Calculated properties

Calculations on SrMnTeO<sub>6</sub> [P312] with r2SCAN meta-GGA yield a magnetization M of 0.33 Bohr magnetons per atom.
Calculations on Ag2SnS2Te [Cmc21] with HSE06 hybrid DFT yield a calculated bandgap of 1.22 eV.
Calculations on MnFePtCo [Imm2] (uniaxially strained by -3.6% along [100], zero transverse strain) with r2SCAN meta-GGA yield a calculated bandgap of 0.00 eV.
Calculations on MoRh<sub>3</sub>Al<sub>2</sub> [P4/mmm] with HSE06 hybrid DFT yield a second-order elastic constant C<sub>44</sub> of 163.2 GPa, a Poisson's ratio (Hill) of 0.254, a longitudinal sound velocity v<sub>l</sub> (polycrystalline) of 6.849 km/s, a v<sub>t</sub> (polycrystal) of 3.933 km/s and an elastic Debye temperature θ<sub>D</sub> of 547.0 K.
With PET-OMat-S (machine-learned potential), we obtain for Ta<sub>5</sub>Cr<sub>3</sub> [P4/mmm] a polycrystalline shear modulus in the Voigt-Reuss-Hill approximation of 58.02 GPa, a modulus of elasticity (Hill average) of 159.1 GPa, a second-order elastic constant C<sub>11</sub> of 328.6 GPa, a second-order elastic constant C<sub>12</sub> of 147.5 GPa, a second-order elastic constant C<sub>13</sub> of 145.5 GPa and a second-order elastic constant C<sub>33</sub> of 324.0 GPa.
With HSE06 hybrid DFT, we obtain for WTi<sub>2</sub>Si<sub>2</sub>C<sub>5</sub> [R3m] a calculated bandgap of 0.00 eV.
With SevenNet-0 (machine-learned potential), we obtain for MgNiGa<sub>5</sub> [P4/mmm] a V/N of 17.0 Å³ per atom.
With PBEsol+DMFT, we obtain for Cr<sub>4</sub>FeAl<sub>2</sub>O [P-3m1] a calculated bandgap of 0.00 eV.
With DFT (PBEsol), we obtain for tetragonal potassium manganese trifluoride [I4/mcm] (under uniaxial strain of +3% in the [001] direction) (remark: not the ground state) a largest local magnetic moment (spin contribution) of 4.564 Bohr magnetons, an E<sub>MAE</sub> (easy axis > 0) of -0.003 meV/atom, a MAE per unit volume (positive for easy-axis anisotropy) of -0.036 MJ/m³, a μ<sub>orb</sub> of the most magnetic element of 0.000 Bohr magnetons, a strain energy per atom of 3.089 meV/atom and a stress along the uniaxial loading direction (positive for tension) of 2.393 GPa. In the lab, KMnF3 (Pnma) shows an ordered moment of 4.8 μB (for Mn, give or take 0.2, at 10 K, by neutron diffraction, on a powder).
With DFT (PBEsol), we obtain for Gd<sub>6</sub>CoTe<sub>2</sub> [P-62m] (uniaxially strained by -3% along [0001], zero transverse strain) an average nearest-neighbor distance of 2.959 angstrom, a shortest center-to-vertex distance in the Co coordination polyhedron of 2.721 angstrom and a largest Co–ligand distance in the first coordination shell of 2.721 angstrom.
Calculations on CuHg2InS4 [Cm] (-3.6% biaxial strain in the (100) plane) with DFT (PBEsol) yield a strain energy per atom of 19.62 meV/atom and an average in-plane stress (σ<sub>xx</sub> + σ<sub>yy</sub>)/2 (tensile > 0) of -3.749 GPa.
With SOGGA11, we obtain for V<sub>3</sub>SnGe<sub>5</sub> [C2] a near-Fermi-level density of states (DOS, window half-width ≈ 0.2 eV) of 0.642 states/eV per atom.
Calculations on Al<sub>4</sub>SnGeTe<sub>2</sub> [I-4] (under uniaxial strain of +1.2% in the [110] direction) with r²SCAN+D3(BJ) yield a calculated direct band gap of 1.187 eV.
Calculations on Sc<sub>2</sub>TiN<sub>3</sub> [P-3m1] with DFT-LDA yield a near-Fermi-level density of states (DOS, window half-width ≈ 0.2 eV) of 0.232 states/eV per atom.
Calculations on Sc<sub>6</sub>P<sub>4</sub>SeS [C2] with r2SCAN meta-GGA yield a near-Fermi-level density of states (DOS, window half-width ≈ 0.4 eV) of 0.301 states/eV per atom.
With MS-PBEl, we obtain for ScRh5Sb [P4/mmm] (on the lattice of ScPd5Sb) a near-Fermi-level density of states (DOS, window half-width ≈ 0.2 eV) of 0.922 states/eV per atom.
With CAM-B3LYP, we obtain for C<sub>4</sub>Se<sub>6</sub> [P2<sub>1</sub>/c] a calculated bandgap of 4.46 eV.
Calculations on InGa<sub>4</sub>AlP<sub>6</sub> [Pmm2] with r2SCAN meta-GGA yield a V/N of 21.1 Å³ per atom.
With DFT-LDA, we obtain for TaSn3Se8 [P-3m1] a near-Fermi-level density of states (DOS, window half-width ≈ 0.4 eV) of 0.225 states/eV per atom.
Calculations on Cs<sub>2</sub>ZnCdAs<sub>2</sub> [P-4m2] with HSE06 hybrid DFT yield a calculated direct band gap of 0.631 eV.
With DFT (PBEsol), we obtain for SrAl<sub>2</sub>P<sub>2</sub> [P6<sub>3</sub>/mmc] an incompressibility of 68 GPa.
With r²SCAN+D4, we obtain for octafluoronaphthalene (C<sub>10</sub>F<sub>8</sub>) a V/N of 12.0 Å³ per atom. When it is measured, the volume is 11.76 Å³/atom (100 K, diffraction).
Calculations on MnFe<sub>2</sub>CoNi [P4mm] with r2SCAN meta-GGA yield a magnetization M of 2.06 Bohr magnetons per atom.
Calculations on Pt<sub>4</sub>Ni [I4/mmm] with r2SCAN meta-GGA yield a V/N of 14.5 Å³ per atom.